{"formula": "MnTiSb", "sg": "P4/nmm", "xc": "DFT (PBEsol)", "remark": "without LO-TO splitting", "highest Γ-point phonon frequency [1/cm]": 309}
{"formula": "HgMgSi₂As₃P", "sg": "P1", "xc": "DFT (PBEsol)", "remark": "without LO-TO splitting", "highest Γ-point phonon frequency [1/cm]": 451}
{"formula": "GaAu₂Ti₃", "sg": "P4/mmm", "xc": "PET-OMAD-S (machine-learned potential)", "remark": "without LO-TO splitting", "highest Γ-point phonon frequency [1/cm]": 261}
{"formula": "CaSi₂O₅", "sg": "C2/c", "case": "on the lattice of CaGe2O5", "xc": "DFT (PBEsol)", "remark": "without LO-TO splitting", "highest Γ-point phonon frequency [1/cm]": 869}
{"formula": "CaLa2Zn", "sg": "P4/mmm", "case": "+0.8% biaxial strain in the (100) plane", "xc": "DFT (PBEsol)", "remark": "without LO-TO splitting", "highest Γ-point phonon frequency [1/cm]": 141}
{"formula": "SnV₃C₂", "sg": "P6₃/mmc", "xc": "DFT (PBEsol)", "remark": "without LO-TO splitting", "highest Γ-point phonon frequency [1/cm]": 658}
{"formula": "wurtzite CdS", "sg": "P63mc", "case": "-1% uniaxial strain along [0001]", "xc": "AM05", "remark": "without LO-TO splitting", "highest Γ-point phonon frequency [1/cm]": 294, "expt.": "CdS (F-43m): highest zone-centre phonon = 246 cm⁻¹ (film, 4.1 nm, 100 K, in situ resonant Raman)"}
{"formula": "blue gold (In₂Au)", "case": "+0.8% uniaxial strain along [111]", "xc": "PBEsol+SOC", "remark": "without LO-TO splitting", "highest Γ-point phonon frequency [1/cm]": 123}
{"formula": "CdMg₃", "sg": "Fm-3m", "xc": "SevenNet-0 (machine-learned potential)", "remark": "without LO-TO splitting", "highest Γ-point phonon frequency [1/cm]": 195}
{"formula": "AuCs₃Br₂", "sg": "I4/mmm", "case": "on the lattice of Cs3AuI2", "xc": "DFT (PBEsol)", "remark": "without LO-TO splitting", "highest Γ-point phonon frequency [1/cm]": 65}
{"formula": "OsYGe₃", "sg": "I4mm", "xc": "DFT (PBEsol)", "remark": "without LO-TO splitting", "highest Γ-point phonon frequency [1/cm]": 293}
{"formula": "SnCdGeO₅", "sg": "C2/c", "xc": "DFT (PBEsol)", "remark": "without LO-TO splitting", "highest Γ-point phonon frequency [1/cm]": 804}
{"formula": "AlGaB₃N₅", "sg": "R3m", "xc": "DFT (r2SCAN)", "remark": "without LO-TO splitting", "highest Γ-point phonon frequency [1/cm]": 1238}
{"formula": "CaO", "sg": "P63/mmc", "xc": "PET-OMAD-S (machine-learned potential)", "remark": "without LO-TO splitting", "highest Γ-point phonon frequency [1/cm]": 521, "expt.": "CaO (Fm-3m): highest zone-centre phonon = 295 cm⁻¹ (infrared dielectric response)"}
{"formula": "beta-WB", "xc": "HISS", "remark": "without LO-TO splitting", "highest Γ-point phonon frequency [1/cm]": 688}
{"formula": "MgCdZn2Te4", "sg": "P-42m", "xc": "DFT (r2SCAN)", "remark": "without LO-TO splitting", "highest Γ-point phonon frequency [1/cm]": 265}
{"formula": "Cr₂W", "sg": "Fd-3m", "xc": "DFT (r2SCAN)", "remark": "without LO-TO splitting", "highest Γ-point phonon frequency [1/cm]": 437}
{"formula": "NiCu₅Pt₂", "sg": "I4/mmm", "case": "+2% biaxial strain in the (100) plane", "xc": "PET-OMAD-S (machine-learned potential)", "remark": "without LO-TO splitting", "highest Γ-point phonon frequency [1/cm]": 254}
{"formula": "LaSrN₄", "sg": "C2", "xc": "DFT (PBEsol)", "remark": "without LO-TO splitting", "highest Γ-point phonon frequency [1/cm]": 1469}
{"formula": "MgTe", "sg": "R3m", "case": "at 0.5 GPa", "xc": "DFT (r2SCAN)", "remark": "without LO-TO splitting", "highest Γ-point phonon frequency [1/cm]": 276}
{"formula": "RhV₅Si₂", "sg": "P-4m2", "xc": "MACE-MPA-0 (machine-learned potential)", "remark": "without LO-TO splitting", "highest Γ-point phonon frequency [1/cm]": 351}
{"formula": "Ru₂SrS₄O₂", "sg": "C2", "case": "+2% biaxial strain in the (001) plane", "xc": "MACE-MPA-0 (machine-learned potential)", "remark": "doubtful: it relaxed to a cell whose proportions differ from the given one's by over 8%; without LO-TO splitting", "highest Γ-point phonon frequency [1/cm]": 440}
{"formula": "ZnPd₃", "sg": "Pm-3m", "case": "+0.75% biaxial strain in the (001) plane", "xc": "WC", "remark": "without LO-TO splitting", "highest Γ-point phonon frequency [1/cm]": 228}
{"formula": "InBa₂O₃Br", "sg": "P4/nmm", "case": "+2% biaxial strain in the (001) plane, other dimensions held", "xc": "DFT (r2SCAN)", "remark": "without LO-TO splitting", "highest Γ-point phonon frequency [1/cm]": 581}